Simulation summary

tetragonal potassium lead bromide (K2PbBr6) (P4/mnc)
functional: PET-MAD-S 1.6 (machine-learned potential)
elastic constant C44: 5.80 GPa
VRH Poisson's ratio: 0.299
longitudinal wave speed c_L in a polycrystal: 2.299 km/s
S-wave velocity of the polycrystalline material: 1.230 km/s
Θ_D (elastic): 126.1 K

monoclinic hafnium zirconium ruthenium nitride (HfZrRuN3) (P21/m)
functional: GGA-PBEsol
mean density of states in a window of roughly ±0.4 eV centred on E_F: 0.331 states/eV per atom

orthorhombic tritungsten carbide (W3C) (Pnma)
functional: r²SCAN
heat of formation: 0.17 eV atom⁻¹

trigonal zirconium molybdenum nitride (ZrMoN2) (P-3m1)
functional: GGA-PBEsol
atomic volume: 10.8 Å^3/atom

orthorhombic MnGeSSe (Pmn21)
functional: DFT-LDA
atomic volume: 18.5 Å^3/atom

tetragonal scandium gallium yttrium nitride (ScGaY2N4) (P-42m)
functional: GW (G0W0@PBE)
calculated direct band gap: 1.264 eV

cubic titanium germanide (TiGe) (F-43m)
functional: GGA-PBEsol
calculated direct band gap: 0.152 eV

rhombohedral Ti2SiN (R-3m)
functional: GGA-PBE
atomic volume: 12.6 Å^3/atom

rhombohedral PbGeCSi (R3m)
functional: revPBE
atomic volume: 19.1 Å^3/atom

paraelectric lithium tantalate, +2% strain applied along the [0001] axis
functional: HSE06@PBE
remark: doubtful: the step to a band edge, which was taken from another method's bands, may not hold here
calculated electronic band gap: 5.12 eV
observed: unstrained LiTaO3 (R3c): band gap = 4.8 eV (powder, UV-vis diffuse reflectance)

orthorhombic scandium niobate (ScNbO4) (Cmmm), +2.4% [100]/[001] shear strain
functional: AM05
electron effective mass m*: 0.82 m_0

orthorhombic titanium vanadium oxide (TiVO4) (Cmmm), (100) in-plane biaxial strain of -0.8%
functional: MACE-MPA-0 (machine-learned potential)
strain energy: 2.101 meV per atom
mean biaxial stress (tension positive): -4.034 GPa

ceria (cerium dioxide), +4.5% strain applied along the [111] axis
functional: HSE
calculated direct band gap: 3.557 eV
observed: unstrained CeO2 (cubic fluorite, Fm-3m): smallest direct gap = 3.27 eV (powder, UV-vis absorption)

hexagonal Co-Pd compound CoPd (P-6m2)
functional: GGA-PBEsol
remark: doubtful: the k-mesh, or the interpolation on it, may be too coarse
largest on-site spin moment: 2.006 μ_B
observed: Co0.5Pd0.5 (alloy, Fm-3m): ordered moment = 1.97 μB (for Co, magnetic diffuse neutron scattering)

orthorhombic TiMgGeO5 (Amm2)
functional: SevenNet-l3i5 (machine-learned potential)
atomic volume: 11.4 Å^3/atom

rock-salt lithium hydride, (001) in-plane biaxial strain of -1%
functional: GW (G0W0@PBE)
calculated direct band gap: 4.773 eV